Calculated properties

Pb3SiGe4 (space group Amm2) was studied in PBEsol, where its Debye temperature ΘD from the average sound velocity equals 186.0 K.

Within PET-OMAD-S (machine-learned potential), In5NP4 (space group I-4) is found to have a second-order elastic constant C44 of 44.58 GPa, a Hill-averaged Poisson ratio of 0.306, an empirical-model Hv of 4.985 GPa, a polycrystalline longitudinal elastic wave velocity vl of 4.800 km/s, an aggregate shear-wave velocity VS of 2.536 km/s and a Debye temperature ΘD from the average sound velocity of 296.7 K.

Within PBEsol, MgIn3 (space group I4/mmm) (remark: without LO-TO splitting) is found to have an ω_max(Γ) of 166 cm⁻¹.

δ-WN was studied in PET-OMat-S (machine-learned potential), where its volume per atom equals 10.4 A^3/atom. In the lab, it shows a volume of 10.23 Å³/atom (diffraction).

YPdP (space group F-43m) was studied in TM, where its volume per atom equals 19.9 A^3/atom.

Within r²SCAN+rVV10, CuPbSeTe (space group Amm2) is found to have a volume per atom of 25.4 A^3/atom.

Within TM, MnFePt2 (space group I-4m2) is found to have a net magnetic moment μ of 0.14 μB per atom.

Within HISS, Li3YSc2S3Te3 (space group P31m) (+1.6% biaxial strain in the (10-10) plane) is found to have a lowest optical-branch frequency at the BZ center (negative for an imaginary mode) of 71.75 cm⁻¹.

Nb3ReS8 (space group R3m) was studied in rVV10, where its ΔHf equals -1.09 eV/atom.

Within r²SCAN+D3(BJ), PoCl (space group C2/m) is found to have a lowest optical-branch frequency at the BZ center (negative for an imaginary mode) of 31.26 cm⁻¹.

Ca2PbBr6 (space group C2/m) was studied in LDA, where its volume per atom equals 31.0 A^3/atom.

Within PET-MAD-S 1.6 (machine-learned potential), GaNbO4 (space group Cmcm) is found to have a Voigt–Reuss–Hill shear modulus of 46.66 GPa, a Hill-averaged Young's modulus of 120.2 GPa, a Hill-averaged Poisson ratio of 0.288, a polycrystalline longitudinal elastic wave velocity vl of 5.598 km/s, an aggregate shear-wave velocity VS of 3.052 km/s and a Debye temperature ΘD from the average sound velocity of 436.4 K.

Sn4CdSe5 (space group I4/m) was studied in LDA, where its ΔHf equals -0.43 eV/atom.

CoC2N2S2 (space group P-1) was studied in r²SCAN+rVV10 (remark: doubtful), where its electron band mass equals 2.66 m0.

VNi (space group P21/m) (-0.8% uniaxial strain along [010]) was studied in OFR2, where its theoretical band gap equals 0.00 eV.

Within vdW-DF3-opt2, InSiS3 (space group P-31m) (+0.5% biaxial strain in the (0001) plane) (remark: without LO-TO splitting) is found to have an ω_max(Γ) of 564 cm⁻¹.